AlH3 [R-3c] (-2% uniaxial strain along [0001]) was studied in DFT-PBE, where its volume equals 8.5 Å³ per atom. When unstrained AlH3 (Pnnm) is measured, the volume is 9.52 Å³/atom (293 K, diffraction).

Within GW (G₀W₀@PBE), ordered Hf0.5Ti0.5O2 [P-4m2] is found to have a calculated smallest direct gap of 3.925 eV.

RuIr [P-6m2] was studied in DFT-PBEsol, where its density of states within about 0.2 eV of the Fermi level equals 0.862 states/eV per atom and its mean Fermi velocity equals 5.624 10⁵ m/s.

Within rSCAN, YSc2InN4 [I-4m2] (+2.25% biaxial strain in the (001) plane) is found to have a calculated smallest direct gap of 1.111 eV.